Simulation summary

Y2Ni5Cu5 in Pmmm by DFT-r2SCAN → atomic volume 14 Å^3/atom
Rb4Ce3TbS8 in R-3m by r2SCAN+rVV10 → atomic volume 29 Å^3/atom
lanthanum iron carbide La₂FeC in Immm, #71 by r2SCAN+rVV10 → atomic volume 25 Å^3/atom
PrSbO4 in P21/c by DFT-r2SCAN → atomic volume 14 Å^3/atom
manganese scandium indium sulfide MnScInS₃ in Pnma, #62 by DFT-r2SCAN → atomic volume 21 Å^3/atom
intermetallic BaAuBi in I4₁md, #109 by r2SCAN+rVV10 → atomic volume 33 Å^3/atom [lab value: BaAuBi (P63/mmc): volume = 31.84 Å³/atom (diffraction)]
intermetallic Sr₁₁Al₄Sn₃ in Fm3̄m, #225 by DFT-r2SCAN → atomic volume 37 Å^3/atom
intermetallic Ag₂Zn₃ in R3̄m, #166 by DFT-r2SCAN → atomic volume 15 Å^3/atom